Crystal; Symmetry; Functional; Calculated band gap [eV]; experimental value
MgB2S4; Imma; hybrid DFT (HSE06); 2.81; -
Zn₂Ge₅N₈; Pmn2₁, No. 31; hybrid DFT (HSE06); 2.95; -
Li₂Sn₂S₃; R3̄m, No. 166; hybrid DFT (HSE06); 0.94; -
Cd₂SbAs; P2₁/c, No. 14; hybrid DFT (HSE06); 0.44; -
CsYCd2Te4; C2/m; G0W0 with spin-orbit coupling; 2.73; -
Rb₂CdCl₄; I4/mmm, No. 139; hybrid DFT (HSE06); 4.57; -
BiWSbO6; Pca21; hybrid DFT (HSE06); 2.72; -
Mg₅ZnSb₂As₂; P3m1, No. 156; hybrid DFT (HSE06); 0.65; -
Al₅C₃N; P6₃/mmc, No. 194; hybrid DFT (HSE06); 2.31; Al5C3N (alloy, P63/mmc): band gap 2.2 eV
ThBiSb; P4/nmm, No. 129; r²SCAN+rVV10; 0.00; -
Tl₂Hg₄GaCl₉; P1̄, No. 2; HSEsol; 3.89; -
BaOs₄B₄; P4₂/n, No. 86; BEEF-vdW; 0.00; -
TeSe2O6; Pa-3; hybrid DFT (HSE06); 3.12; -
rhombohedral LaAlO₃; R3̄c, No. 167; hybrid DFT (HSE06); 5.48; band gap 5.6 eV (single crystal, optical measurement)
PbBi₂ThSi₃O₁₂; P2₁3, No. 198; hybrid DFT (HSE06); 5.62; -
BaGe₂; Pnma, No. 62; r²SCAN+rVV10; 0.74; band gap 1.0 eV (orthorhombic)
MgNb2O4; Pnnm; G0W0 with spin-orbit coupling; 2.22; -
Li₁₀Au₃Zn₄GaAl₂As₁₀; C222, No. 21; hybrid DFT (HSE06); 0.97; -
PtSn3O8; Cmmm; hybrid DFT (HSE06); 2.86; -
AlSi₂C₂N; R3m, No. 160; hybrid DFT (HSE06); 3.32; -
As₂O₅; C2/c, No. 15; hybrid DFT (HSE06); 4.30; -
MnIr₂Se₄; P2/m, No. 10; hybrid DFT (HSE06); 0.32; -
KInGe₃Si₂; Cmc2₁, No. 36; hybrid DFT (HSE06); 0.21; -
LiZnSCl; R3m, No. 160; DFT (r2SCAN); 3.29; -